Calculated properties

Crystal & Symmetry & System & Functional & Result & experiment \\
\hline
CoGaNi$_2$ & P4/mmm, no. 123 & - & MACE-MPA-0 (machine-learned potential) & elastic constant C44 108.1 GPa; Poisson's ratio (Hill average) 0.306 & - \\
C$_5$NbSi$_4$ & R3m, no. 160 & - & MACE-MPA-0 (machine-learned potential) & elastic constant C44 78.14 GPa; Poisson's ratio (Hill average) 0.261; longitudinal speed of sound in a polycrystal 9.017 km/s; transverse speed of sound in a polycrystal 5.128 km/s; elastic Debye temperature 755.5 K & - \\
AlCW$_2$ & P6$_3$/mmc, no. 194 & - & SevenNet-0 (machine-learned potential) & elastic constant C44 33.55 GPa; Poisson's ratio (Hill average) 0.392; longitudinal speed of sound in a polycrystal 4.532 km/s; transverse speed of sound in a polycrystal 1.908 km/s; elastic Debye temperature 270.3 K & - \\
Fe4Ni2GaGe & P-4m2 & - & MACE-MPA-0 (machine-learned potential) & elastic constant C44 109.2 GPa; Poisson's ratio (Hill average) 0.382; longitudinal speed of sound in a polycrystal 5.277 km/s; transverse speed of sound in a polycrystal 2.308 km/s; elastic Debye temperature 338.1 K & - \\
Ca$_6$GeO$_2$Si & P4/mmm, no. 123 & - & SevenNet-l3i5 (machine-learned potential) & elastic constant C44 37.89 GPa; Poisson's ratio (Hill average) 0.271; longitudinal speed of sound in a polycrystal 6.415 km/s; transverse speed of sound in a polycrystal 3.598 km/s; elastic Debye temperature 431.0 K & - \\
HfKTe$_2$ & R3m, no. 160 & - & PET-OMat-S (machine-learned potential) & elastic constant C44 19.57 GPa; Poisson's ratio (Hill average) 0.267; longitudinal speed of sound in a polycrystal 3.028 km/s; transverse speed of sound in a polycrystal 1.708 km/s; elastic Debye temperature 178.9 K & - \\
chalcopyrite cadmium germanium arsenide & I$\bar{4}$2d, no. 122 & - & r²SCAN & elastic constant C44 41.81 GPa; Poisson's ratio (Hill average) 0.284; longitudinal speed of sound in a polycrystal 4.318 km/s; transverse speed of sound in a polycrystal 2.370 km/s; elastic Debye temperature 267.9 K & C44 43.2 GPa (single crystal), Poisson's ratio 0.315, longitudinal speed of sound 3.78 km/s, Debye temperature 240.9 K (chalcopyrite, calorimetric, extrapolated to 0 K) \\
Co$_3$Pt$_5$ & P4/mmm, no. 123 & - & PET-OMat-S (machine-learned potential) & elastic constant C44 101.4 GPa; Poisson's ratio (Hill average) 0.292; longitudinal speed of sound in a polycrystal 4.242 km/s; transverse speed of sound in a polycrystal 2.297 km/s; elastic Debye temperature 316.7 K & - \\
Co$_2$NiRu$_2$ & I4mm, no. 107 & - & PET-OMat-S (machine-learned potential) & elastic constant C44 172.9 GPa; Poisson's ratio (Hill average) 0.248; longitudinal speed of sound in a polycrystal 5.861 km/s; transverse speed of sound in a polycrystal 3.391 km/s; elastic Debye temperature 490.3 K & - \\
Ge$_3$Ru$_4$V & I4/mmm, no. 139 & - & PET-OMat-S (machine-learned potential) & elastic constant C44 59.39 GPa; Poisson's ratio (Hill average) 0.346; longitudinal speed of sound in a polycrystal 5.547 km/s; transverse speed of sound in a polycrystal 2.692 km/s; elastic Debye temperature 374.8 K & - \\
Ru$_3$Ta & Pm$\bar{3}$m, no. 221 & - & GGA-PBEsol & elastic constant C44 189.2 GPa; Poisson's ratio (Hill average) 0.296; longitudinal speed of sound in a polycrystal 5.932 km/s; transverse speed of sound in a polycrystal 3.192 km/s; elastic Debye temperature 437.0 K & - \\
C$_3$MoNbSi & P3m1, no. 156 & - & PET-OMat-S (machine-learned potential) & elastic constant C44 51.49 GPa; Poisson's ratio (Hill average) 0.358; longitudinal speed of sound in a polycrystal 7.073 km/s; transverse speed of sound in a polycrystal 3.322 km/s; elastic Debye temperature 477.3 K & - \\
Al$_4$Ru$_2$TaTi & P4mm, no. 99 & - & PET-OMat-S (machine-learned potential) & elastic constant C44 50.87 GPa; Poisson's ratio (Hill average) 0.295; longitudinal speed of sound in a polycrystal 5.255 km/s; transverse speed of sound in a polycrystal 2.831 km/s; elastic Debye temperature 374.1 K & - \\
Ta6Ni7 & R-3m & - & PET-OMat-S (machine-learned potential) & elastic constant C44 75.34 GPa; Poisson's ratio (Hill average) 0.324; longitudinal speed of sound in a polycrystal 4.768 km/s; transverse speed of sound in a polycrystal 2.432 km/s; elastic Debye temperature 337.8 K & - \\
CdCoRhTi & F$\bar{4}$3m, no. 216 & - & r²SCAN & elastic constant C44 78.22 GPa; Poisson's ratio (Hill average) 0.338; longitudinal speed of sound in a polycrystal 5.432 km/s; transverse speed of sound in a polycrystal 2.690 km/s; elastic Debye temperature 369.5 K & - \\
Mg3Hg4Se7 & R3m & - & r²SCAN & elastic constant C44 13.14 GPa; Poisson's ratio (Hill average) 0.363; longitudinal speed of sound in a polycrystal 3.404 km/s; transverse speed of sound in a polycrystal 1.579 km/s; elastic Debye temperature 174.0 K & - \\
CoInMgZr & F$\bar{4}$3m, no. 216 & - & LDA & elastic constant C44 73.49 GPa; Poisson's ratio (Hill average) 0.316; longitudinal speed of sound in a polycrystal 5.167 km/s; transverse speed of sound in a polycrystal 2.678 km/s; elastic Debye temperature 353.1 K & - \\
Co$_4$Ni$_4$Pt & I4/mmm, no. 139 & - & SevenNet-l3i5 (machine-learned potential) & elastic constant C44 149.3 GPa; Poisson's ratio (Hill average) 0.307; longitudinal speed of sound in a polycrystal 5.856 km/s; transverse speed of sound in a polycrystal 3.092 km/s; elastic Debye temperature 456.7 K & - \\
Co$_2$LiSi & Fm$\bar{3}$m, no. 225 & cell parameters taken from Co$_2$FeSi & BEEF-vdW & elastic constant C44 96.42 GPa; largest spin moment on one atom 0.000 μB; Poisson's ratio (Hill average) 0.189; longitudinal speed of sound in a polycrystal 6.424 km/s; transverse speed of sound in a polycrystal 3.979 km/s; elastic Debye temperature 584.2 K & - \\
NbCrW & P-4m2 & - & PET-OMat-S (machine-learned potential) & elastic constant C44 70.96 GPa; Poisson's ratio (Hill average) 0.366; longitudinal speed of sound in a polycrystal 5.240 km/s; transverse speed of sound in a polycrystal 2.408 km/s; elastic Debye temperature 321.3 K & - \\
Al$_4$CoRu$_2$ & R$\bar{3}$m, no. 166 & - & MACE-MPA-0 (machine-learned potential) & elastic constant C44 46.36 GPa; Poisson's ratio (Hill average) 0.322; longitudinal speed of sound in a polycrystal 6.335 km/s; transverse speed of sound in a polycrystal 3.245 km/s; elastic Debye temperature 445.1 K & - \\
Co4Cu & I4/m & - & MACE-MPA-0 (machine-learned potential) & elastic constant C44 123.2 GPa; Poisson's ratio (Hill average) 0.289; longitudinal speed of sound in a polycrystal 5.740 km/s; transverse speed of sound in a polycrystal 3.125 km/s; elastic Debye temperature 464.6 K & - \\
SrRhPdO6 & P312 & - & PET-OMat-S (machine-learned potential) & elastic constant C44 33.90 GPa; Poisson's ratio (Hill average) 0.329; longitudinal speed of sound in a polycrystal 5.183 km/s; transverse speed of sound in a polycrystal 2.615 km/s; elastic Debye temperature 360.5 K & - \\
Co$_2$Cu$_3$ & R$\bar{3}$m, no. 166 & - & PET-OMat-S (machine-learned potential) & elastic constant C44 51.97 GPa; Poisson's ratio (Hill average) 0.323; longitudinal speed of sound in a polycrystal 5.250 km/s; transverse speed of sound in a polycrystal 2.684 km/s; elastic Debye temperature 397.7 K & - \\